- orthorhombic Ca3 O4 Zn1 (Cmmm, No. 65), -0.8% strain applied along the [001] axis: DFT (PBEsol) theoretical smallest direct gap 3.035 eV
- rhombohedral C4 Pb7 Si3 (R3m, No. 160): GAM DOS within ~0.4 eV of EF 0.386 states/eV per atom
- orthorhombic Ni5 Sn1 (Cmmm, No. 65): N12 net spin moment 0.01 μ_B/atom
- hcp Ag (P63/mmc), -1% biaxial strain in the (11-20) plane: DFT (r2SCAN) (remark: doubtful: the k-mesh, or the interpolation on it, may be too coarse) lattice parameter a 2.874 Å, cell parameter along the c axis 4.748 Å [measured: unstrained Ag (P63/mmc): a = 2.93, c = 4.79 Å (diffraction)]
- monoclinic Hf1 O3 Sr1 (C2/m, No. 12): r2SCAN+D3(BJ)-ATM ε∞ (isotropic average) 3.650, mean long-wavelength refractive index 1.911
- monoclinic Bi2 Te3 (P21/m, No. 11): CAM-B3LYP theoretical band gap 3.49 eV [measured: Bi2 Te3 (Sb2Te3 type): band gap 0.13 eV (single crystal, 290 K, indirect, nearly intrinsic crystal, optical transmission)]
- orthorhombic Cl4 O4 Sc1 V3 (Fmm2, No. 42): rVV10 formation energy from the elements -2.27 eV atom⁻¹
- cubic Pt1 Ru1 (Pm-3m, No. 221): hybrid DFT (HSE06) average volume per atom 14.5 Å^3/atom
- HfWSi (Pnma): PET-OMat-S (machine-learned potential) average volume per atom 16.7 Å^3/atom
- tetragonal Pt5 Se1 Zn1 (P4/mmm, No. 123): SevenNet-l3i5 (machine-learned potential) lowest zone-centre optic mode frequency (negative when imaginary) 65.04 cm^-1
- orthorhombic Ag1 Co1 In1 Pd1 (Pmmm, No. 47): hybrid DFT (HSE06) theoretical band gap 0.00 eV
- hexagonal As1 C1 Ti2 (P63/mmc, No. 194): SevenNet-0 (machine-learned potential) average volume per atom 13.5 Å^3/atom
- monoclinic O6 Sr2 Ti1 Zr1 (C2/m, No. 12), (001) in-plane biaxial strain of +1.6%: r2SCAN+D3(BJ)-ATM (remark: without LO-TO splitting) top zone-centre optical mode 805 cm^-1
- orthorhombic Ca3 F2 Ge1 (Cmcm, No. 63), cell parameters taken from Ca3SnF2: DFT (PBEsol) lowest zone-centre optic mode frequency (negative when imaginary) 48.66 cm^-1
- orthorhombic Hf2 O6 Pb1 Sr1 (Imm2, No. 44), +2% strain along the [001] axis, no transverse cell relaxation: HLE17 theoretical smallest direct gap 4.288 eV
- orthorhombic B1 Na1 O2 (Cmc21, No. 36), +3% strain applied along the [010] axis: DFT (PBEsol) (remark: without LO-TO splitting) top zone-centre optical mode 1435 cm^-1
- tetragonal Hf2 Mo1 (I4/mmm, No. 139): PET-OMat-S (machine-learned potential) (remark: without LO-TO splitting) top zone-centre optical mode 150 cm^-1
- monoclinic Hf1 K2 Se1 Sn1 Te3 (Pm, No. 6): DFT (PBEsol) bulk modulus B0 31 GPa
- NiAgSn8 (C222): DFT (PBEsol) formation energy from the elements -0.10 eV atom⁻¹
- tetragonal Ir1 Pd3 Sc4 (P4/mmm, No. 123): DFT (PBEsol) (remark: doubtful) DOS within ~0.2 eV of EF 0.566 states/eV per atom
- tetragonal As1 La2 Nb1 O8 (I-4m2, No. 119), ε_biax = +2% in the (100) plane, all other strains zero: DFT (PBEsol) theoretical smallest direct gap 4.125 eV
- orthorhombic Bi1 Li1 Rb2 (Cmcm, No. 63), (001) in-plane biaxial strain of +1%: vdW-DF-C09 strain energy per atom 0.684 meV/atom, mean in-plane stress σ∥ (positive = tensile) 0.271 GPa
- ScCu4In (F-43m): hybrid DFT (HSE06) (remark: without LO-TO splitting) top zone-centre optical mode 293 cm^-1
- orthorhombic S1 Sn1 (Cmc21, No. 36), at 2 GPa: hybrid DFT (HSE06) theoretical smallest direct gap 1.254 eV [measured: S1 Sn1 (orthorhombic, Pnma) at ambient pressure: smallest direct gap 1.3 eV (approximate)]